Calculated properties

We ran r²SCAN+rVV10 on CaPb₄Se₅ in I4/mmm, no. 139 and found that its distance to the next valence band is 0.03 eV.
We ran r²SCAN+U on Sr2YCu2MnO7 in Ima2 and found that its electrons per atom (filled shells, Y 4d) is 1.2, its band centre from the valence band top (filled shells, Y 4d) is -3.64 eV, its electrons per atom (filled shells, Cu 3d) is 9.2, its band centre from the valence band top (filled shells, Cu 3d) is -3.94 eV, its electrons per atom (filled shells, Mn 3d) is 5.0 and its band centre from the valence band top (filled shells, Mn 3d) is -3.32 eV.
We ran DFT-r2SCAN on Pr₂Pd₂In in P4/mbm, no. 127 and found that its mean Bader charge (Pr) is 1.47 e, its mean Bader charge (Pd) is -1.21 e and its mean Bader charge (In) is -0.51 e.
We ran DFT-r2SCAN on Ti2Pd3Au in P4mm and found that its states at the Fermi level is 0.35 per eV per atom.
When Rb₂Cu(H₂P₂O₇)₂·2H₂O in P-1, no. 2 is calculated with DFT-r2SCAN, the magnetisation is 0.031 T.
We ran DFT-r2SCAN on RaCrN₂ in Cmce, no. 64 and found that its nearest neighbours (Cr–N) is 1.79 Å and its nearest neighbours (Ra–N) is 2.88 Å.
When AgNiF4 in Cmmm is calculated with r²SCAN+U, the states at the Fermi level per eV per atom of its element (Ag 4d) is 0.55, the states at the Fermi level per eV per atom of its element (Ni 3d) is 0.092 and the states at the Fermi level per eV per atom of its element (F 2p) is 0.11.
We ran DFT-r2SCAN on YCo₂Al₉ in P6/mmm, no. 191 and found that its absorption of a small sphere in water (400 to 700 nm) is 11 μm²/μm³ and its absorption of a small sphere in water (700 to 1350 nm) is 2.9 μm²/μm³.
When Ag₂Au₂Ge in C2/m, no. 12 is calculated with DFT-r2SCAN, the permittivity at 633 nm (ε1) is -14 and the permittivity at 633 nm (ε2) is 23.
We ran DFT-r2SCAN on LiLuCuAl in F-43m, no. 216 and found that its states at the Fermi level is 0.11 per eV per atom.
When Y2IrSi2 in C2/m is calculated with DFT-r2SCAN, the volume is 19.6 Å³ per atom.
When SrMgGa₂Si in Imm2, no. 44 is calculated with DFT-r2SCAN (remark: metallic, and in good metals electrons carry most of the heat), the bulk over shear modulus is 1.67, the longitudinal sound speed is 4.77 km/s, the transverse sound speed is 2.75 km/s, the mean sound speed is 3.06 km/s, the Debye temperature is 327 K and the minimum lattice thermal conductivity is 0.74 W/(m K).
When Ti₅AlGe₃ in P6₃/mcm, no. 193 is calculated with DFT-r2SCAN (remark: metallic, and in good metals electrons carry most of the heat), the bulk over shear modulus is 1.61, the longitudinal sound speed is 6.58 km/s, the transverse sound speed is 3.84 km/s, the mean sound speed is 4.26 km/s, the Debye temperature is 507 K and the minimum lattice thermal conductivity is 1.3 W/(m K).
When GdCo₃B₂ in P6/mmm, no. 191 is calculated with DFT-r2SCAN, the permittivity at 633 nm (ε1) is 0.06 and the permittivity at 633 nm (ε2) is 21.
When Y₂TiMnSi₂ in P-4m2, no. 115 is calculated with DFT-r2SCAN, the site moments (Y) is -0.23 μB, the site moments (Ti) is -0.97 μB and the site moments (Mn) is 3.43 μB.
When C₈H₂₀AlNO in P-1, no. 2 is calculated with r²SCAN+rVV10, the gap slope with pressure is 219 meV/GPa, the theoretical gap slope with log volume is -2.31 eV, the theoretical least direct gap slope with log volume is -2.57 eV and the hydrostatic bulk modulus is 10.6 GPa.
We ran r²SCAN+U on Cr₃O₅ in C2/c, no. 15 and found that its bulk modulus is 214 GPa.
We ran r²SCAN+rVV10 on LiBrO₄·3H₂O in P6₃mc, no. 186 and found that its distance to the next valence band is 0.06 eV.
We ran r²SCAN+rVV10 on Rb₃Tl₃BaI₈ in R-3m, no. 166 and found that its mean Bader charge (Rb) is 0.82 e, its mean Bader charge (Tl) is 0.60 e, its mean Bader charge (Ba) is 1.49 e and its mean Bader charge (I) is -0.72 e.
We ran r²SCAN+rVV10 shifted to the HSE06 gap on C₆H₈CaO₇ in C2/m, no. 12 and found that its refractive index at 589 nm (at 10° from c) is 1.63, its refractive index at 589 nm (along b) is 1.69 and its refractive index at 589 nm (at 28° from a) is 2.31.
We ran DFT-r2SCAN on Sr₈In in I4/mmm, no. 139 and found that its field gradient Vzz (In) is -6.68 ×10²¹ V/m², its field gradient's asymmetry (In) is 0.00, its quadrupole coupling size (In) is 125 MHz and its highest NQR line (In) is 20.8 MHz.
We ran r²SCAN+rVV10 on C₄H₂₀B₆N₂O₁₄ in P-1, no. 2 and found that its volume is 8.0 Å³ per atom. Measurements on it find a volume of 8.29 Å³/atom (120 K, diffraction).
We ran DFT-r2SCAN on SrMgSn in P6₃mc, no. 186 and found that its absorption of a small sphere in water (400 to 700 nm) is 13 μm²/μm³ and its absorption of a small sphere in water (700 to 1350 nm) is 1.1 μm²/μm³.
When FeAu₂InO₆ in C2/c, no. 15 is calculated with r²SCAN+U, the bulk modulus is 171 GPa.